DFT results

With HISS, we obtain for HfTi₂Au (space group P4/mmm) a volume of 18 Å^3/atom. Calculations on SrCaAu₂Sb₂ (space group Cm) with HSE06 yield a volume of 28 Å^3/atom. With r2SCAN, we obtain for NiZnGe (space group P4/nmm) a volume of 14 Å^3/atom. With PBEsol, we obtain for B1 MgSe a volume of 20 Å^3/atom. Calculations on BaMg₃ (space group Pmmm) with PET-OMat-S (machine-learned potential) yield a volume of 32 Å^3/atom. In the lab, GaP (F-43m) at ambient pressure shows a volume of 20.24 Å³/atom (diffraction). Calculations on wurtzite GaP (space group P63mc) (at 2 GPa) with PBEsol+D4 yield a volume of 19 Å^3/atom. With HISS, we obtain for Ba₃MgAg₂ (space group P4/mmm) a volume of 38 Å^3/atom. In the lab, ZrRu (Pm-3m) shows a volume of 17.21 Å³/atom (diffraction). Calculations on B2 ZrRu (space group Pm-3m) with HISS yield a volume of 17 Å^3/atom. With MEAM (force field), we obtain for CrCo4 (space group I4/m) a volume of 11 Å^3/atom. With HSE06, we obtain for Mg₂Sc₂Cd₃Zn (space group P4̄m2) a volume of 20 Å^3/atom. Calculations on chalcopyrite MgSiAs2 (space group I-42d) with r2SCAN yield a volume of 23 Å^3/atom. With HSE06, we obtain for MgCu₂Zn₂O₅ (space group R3m) a volume of 12 Å^3/atom.